At the PET-OMat-S (machine-learned potential) level, W2Ge3 in I4/mmm, no. 139 shows a bulk modulus of 174 GPa. At the WC level, SrZn2Y in Fm-3m, no. 225 shows an E_form of -0.1 eV/atom. According to HSE06, KNa2SbO4 in I-42m has a calculated energy gap of 4.5 eV. At the r²SCAN level, CsKSe in P42/mmc (on the lattice of CsRbSe) shows a lowest q = 0 optical phonon frequency ν_opt (minus sign if imaginary) of 41.55 cm-1. At the DD-r²SCANH+SOC level, Rb2InBiIBr5 in P1, no. 1 (on the lattice of K2InBiIBr5) shows a calculated energy gap of 0.8 eV. At the HSE06 level, AuPd2Sn in I-4m2 (on the lattice of AuAg2Sn) shows a mean density of states in a window of roughly ±0.2 eV centred on E_F of 0.387 states/eV per atom and a mean magnitude of the group velocity on the Fermi surface of 9.771 10⁵ m/s. At the PBEsol level, BeCdHgZnS4 in Pm, no. 6 shows a mean distance between the beryllium site and the 4 closest atoms of 2.152 angstrom. At the PBEsol level, Sr2Sn3O8 in C2/m, no. 12 shows a Θ_D (elastic) of 378.7 K. According to HSE12s, ZrCuInAl in Pmmm has a mean density of states in a window of roughly ±0.2 eV centred on E_F of 0.280 states/eV per atom and a mean magnitude of the group velocity on the Fermi surface of 6.992 10⁵ m/s. According to r²SCAN, NiB in Cmcm (+4.5% shear strain between [100] and [010]) has a mean NN distance of 1.934 angstrom, a shortest B nearest-neighbour distance of 1.783 angstrom and a distance from B to its farthest first-shell neighbor of 1.783 angstrom. According to MS1, TiSb2O6F2 in P-3 (remark: doubtful: it includes the strain energy of another functional's geometry) has an E_form of -1.9 eV/atom. According to BEEF-vdW, Hg4BeS4Te in Imm2 has a mean density of states in a window of roughly ±0.2 eV centred on E_F of 0.102 states/eV per atom. According to rVV10, black phosphorus (P) (+4.5% shear strain between [100] and [001]) has a calculated energy gap of 0.0 eV. Experimentally, unstrained P (black phosphorus (orthorhombic layered), Cmce) has a band gap of 0.29 eV (2 K, photoluminescence). According to HSE06, CsInS2 in C2/c, no. 15 has a calculated energy gap of 3.5 eV. According to vdW-DF2, strontium orthogermanate in P21/m, no. 11 has a calculated energy gap of 3.1 eV. According to r²SCAN, La3Au3Bi2SbH3 in R3, no. 146 has a mean atomic volume of 22 Å³ per atom. At the PBEsol level, Co2MnIn in Fm-3m shows a mean atomic volume of 13 Å³ per atom. At the PBEsol level, AgSr2Br5 in C2/c shows a mean atomic volume of 29 Å³ per atom. At the HSE06 level, In3AlSe6 in R3 (-0.75% biaxial strain in the (0001) plane) shows a calculated energy gap of 0.5 eV. At the optB88-vdW level, Ni3Se4O2 in R3 (remark: doubtful: it includes the strain energy of another functional's geometry) shows an E_form of -0.3 eV/atom. At the optPBE-vdW level, tristrontium aluminate in I4/mmm, no. 139 shows an E_form of -3.2 eV/atom. Measurements on Sr3Al2O6 (Pa-3) find a formation enthalpy of -844.79 kcal/mol (298 K). According to revM11, ordered Cd0.2Zn0.8Se in R3m, no. 160 (-2.25% biaxial strain in the (0001) plane) (remark: doubtful: the k-mesh, or the interpolation on it, may be too coarse) has a calculated energy gap of 7.8 eV. When Cd0.2Zn0.8Se (alloy, zincblende, F-43m) is measured, the band gap is 2.37 eV (film, 300 K, spectroscopic ellipsometry). According to PBEsol+D3, BaCaAuAs in F-43m, no. 216 has a CBM effective mass of 0.11 m_0. At the vdW-DF2 level, TiSe2 in R3m shows a lowest q = 0 optical phonon frequency ν_opt (minus sign if imaginary) of 58.22 cm-1.